According to r²SCAN+rVV10, AgBiOBr2 [P21/m] has a volume per atom of 21.8 A^3/atom.
In experiments on Zr2ZnNaF11 (C2/m), the volume is 13.96 Å³/atom (293 K, diffraction). At the DFT (r2SCAN) level, Zr₂ZnNaF₁₁ [C2/m] shows a volume per atom of 14.2 A^3/atom.